First-principles data

monoclinic Sn₃SiO₈ (P2/m, monoclinic), at 5 GPa
functional: DFT-LDA
calculated energy gap: 1.41 eV

trigonal HgCd₃S₂Se₂ (P3m1, trigonal)
functional: MACE-MPA-0 (machine-learned potential)
formation enthalpy: -0.51 eV atom⁻¹

rhombohedral VGe₂Sb (R3m, rhombohedral)
functional: DFT (PBEsol)
formation enthalpy: 0.16 eV atom⁻¹

TiNbSi4 (Amm2)
functional: LAK
remark: doubtful: it includes the strain energy of another functional's geometry
formation enthalpy: -0.37 eV atom⁻¹

cubic barium ruthenium trioxide
functional: DFT-LDA
remark: doubtful
total magnetic moment per atom: 0.03 Bohr magnetons per atom
lab value: saturation moment per atom 0.16 μB (3C cubic perovskite)

monoclinic SiO₂ (silicon(IV) oxide) (C2/c, monoclinic), -0.8% biaxial strain in the (010) plane
functional: MACE-MPA-0 (machine-learned potential)
mean atomic volume: 15.5 A^3/atom
lab value: unstrained SiO2 (C2/c): volume 17.22 Å³/atom (diffraction)

monoclinic HfSnO₄ (P2₁/m, monoclinic), +1% biaxial strain in the (010) plane
functional: DFT (PBEsol)
remark: doubtful
harmonic average of the effective mass of holes over crystal directions: 1.668 mₑ

tetragonal NaSn₂ (I4/mmm, tetragonal)
functional: DFT (PBEsol)
remark: without LO-TO splitting
top zone-centre optical mode: 178 1/cm

CsBa2AsBr2 (P-6m2)
functional: HSE06 hybrid DFT
calculated energy gap: 1.52 eV

hexagonal ScFe₃Mn₃Sn₆ (P6mm, hexagonal)
functional: SevenNet-0 (machine-learned potential)
lowest q = 0 optical phonon frequency ν_opt (minus sign if imaginary): 30.60 1/cm

tetragonal WRuGeSi₃ (P4mm, tetragonal)
functional: SevenNet-l3i5 (machine-learned potential)
mean atomic volume: 13.9 A^3/atom

TiSi3O8 (P3m1)
functional: DFT (PBEsol)
remark: doubtful
conduction-band effective mass: 4.38 mₑ